DFT results

HSE06 run on Hg₂ZnSeTe₂ in Imm2 finished: mean electron effective mass = 0.04 m_e
LDA run on ZrNi₄Ag in F4̄3m, (001) biaxial strain, ε = +2.4% finished: density of states within about 0.2 eV of the Fermi level = 0.717 states/eV per atom, energy relative to the unstrained cell = 15.70 meV/atom, mean in-plane stress, positive in tension = 8.180 GPa
HSE06 run on SrZnO2 in R-3m, at 12 GPa finished: lattice constant a = 3.548 Å, lattice constant c = 17.85 Å, density = 4.734 g/cm³, mean distance to the nearest neighbour = 1.888 Å, shortest distance from Zn to its first shell of neighbours = 1.715 Å, longest distance from Zn to its first shell of neighbours = 1.715 Å
r2SCAN run on RbMgRhH₆ in F4̄3m finished: mean electron effective mass = 0.62 m_e
HSE06 run on ScTa₃ in P6₃/mmc finished: calculated band gap = 0.0 eV
optB88-vdW run on BaCuAg in Amm2 finished: density of states within about 0.4 eV of the Fermi level = 0.435 states/eV per atom
EAM (force field) run on Zr₆AuAg in Pm3̄ finished: volume = 23 Å³/atom
HSE06 run on La₃YO in Pm3̄m (remark: without LO-TO splitting) finished: highest zone-center phonon frequency = 262 cm-1
PBEsol run on Mn₂SnSe₄ in P2/m (remark: doubtful: it relaxed to a cell whose proportions differ from the given one's by over 8%) finished: transverse speed of sound in a polycrystal = 2.270 km/s, elastic Debye temperature = 270.0 K
HISS run on Y₂ZnPt₃ in R3̄m, using the Y₂ZnNi₃ cell parameters finished: lowest optical phonon at the zone centre (negative if imaginary) = 67.29 cm⁻¹
PBEsol run on Ta₂FeCoPd₄ in Cmmm finished: formation energy = -0.3 eV/atom
PBEsol run on Ba₂SrO₃ in Immm finished: bulk modulus = 81 GPa
r2SCAN run on NaBiF₆ in R3̄ (remark: doubtful) finished: volume = 15 Å³/atom; vs experiment: volume 16.36 Å³/atom (diffraction)
PET-MAD-S 1.6 (machine-learned potential) run on chalcopyrite CuGaTe₂ in I4̄2d finished: volume = 27 Å³/atom
PBEsol run on NbAu in P21/m finished: lowest optical phonon at the zone centre (negative if imaginary) = 53.91 cm⁻¹
rSCAN run on Rb₂AuH₅ in I4mm finished: calculated smallest direct gap = 1.885 eV
PBEsol+DMFT run on MnS in I4̄m2 finished: largest lasting moment of a d shell in the paramagnet = 4.673 μB, largest instantaneous moment of a d shell = 4.707 μB
r2SCAN run on Ba₂TiSnSe₆ in Fm3̄m finished: volume = 28 Å³/atom
PBEsol run on CaPbTe₂ in R3̄m finished: elastic constant C13 = 33.05 GPa, elastic constant C33 = 64.39 GPa, elastic constant C44 = 37.02 GPa, Poisson's ratio (Hill average) = 0.263, longitudinal speed of sound in a polycrystal = 3.403 km/s, transverse speed of sound in a polycrystal = 1.931 km/s
r2SCAN+D3(BJ)-ATM run on Rb₄I₃BrF₄ in Amm2 finished: static dielectric constant = 8
HSE06 run on TiV2Ru in F-43m, at 9 GPa finished: density of states within about 0.2 eV of the Fermi level = 0.906 states/eV per atom, mean Fermi velocity = 4.636 10⁵ m/s
evGW0@r2SCAN run on CsScSe₂ in R3̄m, using the CsScS₂ cell parameters finished: calculated band gap = 2.6 eV
PBEsol run on AuCu₄InSn₂ in Pmm2 finished: calculated band gap = 0.0 eV
PBEsol run on Ti₃Rh in Pm3̄n finished: lowest optical phonon at the zone centre (negative if imaginary) = 110.6 cm⁻¹